{"formula": "Al4PAs3", "sg": "Pmm2, no. 25", "case": "(001) in-plane biaxial strain of +3%", "xc": "DFT-PBEsol", "remark": "doubtful", "average ε∞": 9.501, "static refractive index n(0) averaged over directions": 3.082}
{"formula": "PbTiO3", "sg": "Amm2, no. 38", "xc": "DFT-PBE", "average ε∞": 7.363, "static refractive index n(0) averaged over directions": 2.713, "experiment": "PbTiO3 (P4mm): electronic permittivity = 6.25, refractive index = 2.668 (ceramic, at 633 nm, 300 K, ellipsometry)"}
{"formula": "InGa4AlP6", "sg": "R3, no. 146", "case": "(0001) plane strained biaxially by +2%, remaining dimensions unchanged", "xc": "DFT-PBEsol", "remark": "doubtful", "average ε∞": 10.47, "static refractive index n(0) averaged over directions": 3.236}
{"formula": "In2GaAl3N6", "sg": "P3m1", "xc": "DFT-PBE", "remark": "doubtful", "average ε∞": 6.044, "static refractive index n(0) averaged over directions": 2.458}
{"formula": "rock-salt BaTe", "sg": "Fm-3m", "xc": "DFT-PBE", "average ε∞": 5.981, "static refractive index n(0) averaged over directions": 2.446, "Δn (ne − no)": 0.000, "experiment": "electronic permittivity = 5.66 (rock-salt), refractive index = 2.379 (at 656 nm)"}
{"formula": "CsCl-type KI", "xc": "DFT-PBEsol", "average ε∞": 3.393, "experiment": "KI (Fm-3m): electronic permittivity = 2.7"}
{"formula": "W2S3Se", "sg": "P3m1, no. 156", "case": "(0001) in-plane biaxial strain of +2.4%", "xc": "PBE+D3(BJ)", "remark": "doubtful", "average ε∞": 12.35, "static refractive index n(0) averaged over directions": 3.515}
{"formula": "Sc3InN4", "sg": "Pmmm, no. 47", "case": "strained +3% in shear between [100] and [010]", "xc": "DFT-PBE", "remark": "doubtful", "average ε∞": 10.51, "static refractive index n(0) averaged over directions": 3.241}
{"formula": "Rb5NaSe3", "sg": "P-62m, no. 189", "xc": "DFT-PBEsol", "remark": "doubtful", "average ε∞": 4.007, "static refractive index n(0) averaged over directions": 2.002}
{"formula": "Ga2Te5", "sg": "I4/m", "xc": "DFT-PBEsol", "remark": "doubtful", "average ε∞": 17.76, "static refractive index n(0) averaged over directions": 4.214}
{"formula": "B3 BeSe", "xc": "DFT-PBE", "average ε∞": 6.011, "static refractive index n(0) averaged over directions": 2.452, "Δn (ne − no)": 0.000, "experiment": "electronic permittivity = 6.1"}
{"formula": "Sr3NCl3", "sg": "Pm-3m, no. 221", "xc": "DFT-PBEsol", "remark": "doubtful", "average ε∞": 4.853, "static refractive index n(0) averaged over directions": 2.203}
{"formula": "SnSi4C5", "sg": "I-4m2, no. 119", "case": "(001) in-plane biaxial strain of +1.5%", "xc": "DFT-PBE", "remark": "doubtful", "average ε∞": 7.685, "static refractive index n(0) averaged over directions": 2.772}
{"formula": "ZnPbS2", "sg": "Pmmn, no. 59", "xc": "DFT-PBEsol", "remark": "doubtful", "average ε∞": 14.08, "static refractive index n(0) averaged over directions": 3.753}
{"formula": "Y2ScInN4", "sg": "I-4m2, no. 119", "case": "(001) in-plane biaxial strain of +1.5%", "xc": "DFT-PBE", "remark": "doubtful", "average ε∞": 10.07}
{"formula": "TiSi2C3", "sg": "I-4m2, no. 119", "case": "(001) in-plane biaxial strain of -2%", "xc": "DFT-PBE", "remark": "doubtful", "average ε∞": 10.83}